DFT results

CsRbNa$_2$Ti$_2$O$_6$ [#38], uniaxial strain ε = +2.4% along [100]; DFT-r2SCAN (remark: without LO-TO splitting); highest phonon wavenumber at q = 0 (without LO–TO splitting): 814 cm⁻¹
Mn$_3$Fe$_2$NiAl$_6$ [#65]; DFT-r2SCAN (remark: doubtful); density of states N(E) averaged over approximately E$_F$ ± 0.4 eV: 0.465 states/eV per atom; spin polarisation near the Fermi level: -20.81 %; largest local spin magnetic moment μ$_{spin}$: 3.038 Bohr magnetons; MnFeAl$_2$–MnNiAl$_2$ mixing energy (P4/mmm endmembers as reference): -13.28 meV/atom
PtAg$_3$ [#221], [111] axis strained by +3%, remaining dimensions unchanged; DFT-PBEsol (remark: without LO-TO splitting); highest phonon wavenumber at q = 0 (without LO–TO splitting): 178 cm⁻¹
SrCuGe$_2$ [#166]; BEEF-vdW; density of states N(E) averaged over approximately E$_F$ ± 0.2 eV: 0.344 states/eV per atom; average electron speed at the Fermi level: 7.087 10⁵ m/s
Ta$_6$C$_5$ [#12]; MACE-MPA-0 (machine-learned potential); lowest Γ-point phonon frequency excluding acoustic modes (imaginary reported as negative): 103.1 cm⁻¹
Sc$_3$VN$_4$ [#65]; DFT-HSE06; V/N: 11 Å³/atom
ZrTe$_3$ [#11]; DFT (LDA); density of states N(E) averaged over approximately E$_F$ ± 0.4 eV: 0.326 states/eV per atom
ordered Sc$_{0.5}$Ga$_{0.5}$N [#160], in the ScAlN$_2$ lattice; DFT-r2SCAN; calculated band gap: 2.8 eV
LaSb2O4I [P4/mmm]; DFT-r2SCAN; formation energy: -2.0 eV atom⁻¹
Ba$_2$SrPbSe$_4$ [#10]; PET-OMat-S (machine-learned potential); bulk elastic modulus: 39 GPa
GaWCN [#156]; PET-OMat-S (machine-learned potential); elastic stiffness coefficient c$_{44}$: 34.51 GPa; Poisson's ratio (Voigt–Reuss–Hill average): 0.362; polycrystalline longitudinal sound velocity: 5.247 km/s; shear sound speed (polycrystalline): 2.438 km/s; elastic-constant Debye temperature T$_D$: 352.6 K
Fe$_7$Al$_2$ [#164]; EAM (force field) (remark: without LO-TO splitting); highest phonon wavenumber at q = 0 (without LO–TO splitting): 332 cm⁻¹
TiFe2Ga [Fm-3m]; PET-OMat-S (machine-learned potential); V/N: 12 Å³/atom; vs expt.: volume = 12.54 Å³/atom (diffraction)
CaMgAu$_2$Sn [#119]; DFT-PBEsol; formation energy: -0.6 eV atom⁻¹
Li3Au3H4F2 [Cm]; SevenNet-l3i5+D3(BJ) (machine-learned potential); isotropic shear modulus μ (Hill approximation): 8.96 GPa; Hill-averaged Young's modulus: 24.93 GPa; highest phonon frequency at q = 0 for the cell used in the calculation: 1956 cm⁻¹; Poisson's ratio (Voigt–Reuss–Hill average): 0.391; polycrystalline longitudinal sound velocity: 2.517 km/s; shear sound speed (polycrystalline): 1.064 km/s
LaCo$_3$Pd$_2$ [#65], [010] axis strained by -3%, remaining dimensions unchanged; DFT-r2SCAN; lowest Γ-point phonon frequency excluding acoustic modes (imaginary reported as negative): 78.06 cm⁻¹
Ti$_2$Pt$_2$NiCuAl$_2$ [#115], uniaxial strain ε = -3% along [001]; HSEsol; calculated band gap: 0.0 eV
Hf$_2$V$_3$Ag [#166]; DFT-r2SCAN (remark: doubtful); bulk resistivity at room temperature: 89 μΩ cm
ScAlO$_3$ [#11], -1.5% (100) biaxial strain; DFT-r2SCAN; calculated direct band gap: 5.620 eV
TiTaWMo [#35]; PBEsol+DMFT; largest screened d-shell local moment in the paramagnetic phase: 0.208 Bohr magnetons; largest instantaneous d-shell magnetic moment: 1.749 Bohr magnetons; QP mass enhancement: 1.104
Ge$_2$Si [#156], -0.75% (0001) biaxial strain; DFT-HSE06; calculated direct band gap: 1.628 eV
PN$_2$Br$_5$ [#1]; BEEF-vdW (remark: doubtful); average electron effective mass: 1.81 m0
kesterite Ag$_2$ZnSnTe$_4$, +1.5% (001) biaxial strain; SOGGA; lowest Γ-point phonon frequency excluding acoustic modes (imaginary reported as negative): 27.65 cm⁻¹
CaS [#160]; DFT-r2SCAN; calculated direct band gap: 3.615 eV; vs expt.: CaS (Fm-3m): smallest direct gap = 5.34 eV